{"formula": "N₃TaZn₂", "sg": "No. 44", "xc": "HSE06", "energy of formation [eV/atom]": -0.57}
{"formula": "Hf₂Si₃", "sg": "No. 51", "xc": "r2SCAN", "energy of formation [eV/atom]": -0.47}
{"formula": "Hf₅InSb₃", "sg": "No. 193", "xc": "r2SCAN", "density [g/cm³]": 11.89, "energy above competing phases [meV/atom]": 39, "cohesive energy [eV/atom]": 5.14, "states at Fermi level [per eV per atom]": 0.35}
{"formula": "HfPt₃", "sg": "No. 166", "xc": "r2SCAN", "volume [Å³/atom]": 16.0, "experimental value": "HfPt3 (P63/mmc): volume 15.83 Å³/atom (diffraction)"}
{"formula": "Cu₁₆Nb₁₂O₄₈Ta₃W", "sg": "No. 8", "xc": "r2SCAN", "calculated band gap [eV]": 0.36}
{"formula": "monoclinic TaTe₂", "sg": "No. 12", "xc": "r2SCAN+rVV10", "net moment [μB/atom]": 0.00}
{"formula": "Bi₂ClO₄Tb", "sg": "No. 123", "xc": "HSE06", "remark": "4f levels left out", "calculated least direct gap [eV]": 2.83, "calculated band gap with spin-orbit coupling [eV]": 2.24}
{"formula": "Hf₂N₉Ti₆W", "sg": "No. 160", "xc": "r2SCAN", "shear modulus [GPa]": 159, "Young's modulus [GPa]": 402}